DFT results

Na2HoIn3 (space group P-3m1, trigonal) by r2SCAN => V/N 25.6 Å^3/atom
β1-trinickel silicide by PBE => V/N 10.8 Å^3/atom
stannous fluoride (space group Pna2_1, orthorhombic) by r2SCAN => V/N 18.0 Å^3/atom [experiment: SnF2 (P212121): volume = 18.11 Å³/atom (diffraction)]
sodium hydrogen selenide (space group P2_1/m, monoclinic) by rev-vdW-DF2 => V/N 19.2 Å^3/atom
RbClF4 (space group P4/m, tetragonal) by r2SCAN => V/N 19.6 Å^3/atom
TiTaO4 (space group Cmmm, orthorhombic) by r2SCAN+rVV10 => V/N 11.1 Å^3/atom
Sr3Tl5 (space group Cmcm, orthorhombic) by r2SCAN => V/N 32.4 Å^3/atom
TlCa2BiTe4 (space group Cmmm, orthorhombic) by r2SCAN+rVV10 => V/N 33.3 Å^3/atom